| Crystal | Symmetry | Case | Functional | Remark | Calculated band gap [eV] | expt. |
|---|---|---|---|---|---|---|
| fluorite ThO2 | - | using the r²SCAN-relaxed structure | PBE0 | - | 6.87 | band gap 5.4 eV (fluorite (cubic), single crystal, spectroscopic ellipsometry) |
| H3PO4 | P21/c | - | vdW-DF-cx | - | 6.12 | - |
| Al2Be3Si6O18 | No. 192 | - | hybrid DFT (HSE06) | - | 7.24 | band gap 8.9 eV (single crystal, 300 K, estimate from VUV reflection and luminescence excitation spectra) |
| strontianite (SrCO3) | Pnma | - | DFT (r2SCAN) | - | 5.14 | - |
| cubic ZrO2 | - | - | HSEsol | - | 5.01 | band gap 5.8 eV (cubic fluorite, indirect) |
| InSmBa2Se5 | No. 36 | r2SCAN+rVV10 optimized structure | CAM-B3LYP | 4f levels left out | 4.48 | - |
| InAgTe2 | No. 122 | - | r2SCANh | - | 1.07 | band gap 1.0 eV |
| B20 FeGe | P213 | - | rVV10 | - | 0.00 | band gap 0 eV (a metal, no gap) |
| SnNiZr half-Heusler | - | using the r²SCAN-relaxed structure | GLLB-SC | - | 0.54 | band gap 0.5 eV (half-Heusler, single crystal, angle-resolved photoemission spectroscopy) |
| InBiBa2S5 | No. 36 | r2SCAN+rVV10 optimized structure | LC-ωPBE | - | 6.84 | band gap 1.55 eV |
| BiTeCl | No. 186 | - | B3LYP | - | 2.44 | band gap 0.7 eV (polar hexagonal layered, optical spectroscopy) |
| CaGeO3 perovskite | No. 62 | - | PBE0 | - | 4.65 | - |
| chalcopyrite InAgS2 | - | using the r²SCAN-relaxed structure | r2SCAN0 | - | 2.37 | band gap 1.9 eV (chalcopyrite, direct, at unspecified low temperature, electroreflectance) |
| sulvanite-type NbCu3S4 | - | using the r²SCAN-relaxed structure | B3LYP | - | 3.03 | - |
| beta-GaN | - | - | vdW-DF-cx | - | 1.67 | band gap 3.3 eV (cubic) |
| ZnBaF4 | No. 36 | - | vdW-DF3-opt2 | - | 4.64 | - |
| carlinite (Tl2S) | - | - | hybrid DFT (HSE06) | - | 1.20 | band gap 1.12 eV (anti-CdI2-type superstructure, optical absorption) |
| Bi2I4O13 | No. 19 | using the r²SCAN-relaxed structure | r2SCANh | - | 4.35 | - |
| 7M-Ta2Ca2O7 | - | - | B3LYP | - | 5.15 | - |
| InTlP2Se6 | No. 2 | r2SCAN+rVV10 optimized structure | G0W0@HSE06 | - | 2.65 | - |
| russellite WBi2O6 | - | using the r²SCAN-relaxed structure | G0W0@r2SCAN | - | 3.79 | - |
| weissbergite (TlSbS2) | No. 2 | r2SCAN+rVV10 optimized structure | HSE06 with spin-orbit coupling | - | 1.82 | band gap 1.56 eV (300 K, indirect, reflectivity) |
| Pb2V3O18Se5 | No. 62 | - | r2SCANh | - | 3.19 | Pb2V3O18Se5 (orthorhombic): band gap 3.14 eV |
| CsCl-type CsI | Pm-3m | - | DFT (r2SCAN) | - | 4.51 | band gap 6.1 eV (CsCl type, mostly low-temperature values) |
| InNaTe2 | No. 140 | - | r2SCAN0 | - | 2.31 | - |
| Cd3Cs2Te4 | No. 72 | r2SCAN+rVV10 optimized structure | r2SCAN with spin-orbit coupling | - | 2.01 | band gap 2.45 eV (direct) |
| CdCl2-type MnCl2 | - | - | vdW-DF3-opt2 | - | 1.95 | - |
| zinc-blende CdTe | - | r2SCAN+rVV10 optimized structure | QSGW | - | 2.11 | band gap 1.5 eV (zinc blende) |
| cubic MnTlCl3 | - | - | r2SCANh | - | 4.76 | - |
| Al2Mg3Si3O12 garnet | - | using the r²SCAN-relaxed structure | evGW0 | - | 8.97 | band gap 8.7 eV (pyrope, 300 K, normal-incidence specular reflectance) |
| AlCaSiN3 | No. 9 | - | r2SCAN0 | - | 5.77 | AlCaSiN3 (alloy, Cmc21): band gap 5.0 eV |
| antifluorite Li2Te | Fm-3m | - | vdW-DF-cx | - | 2.47 | - |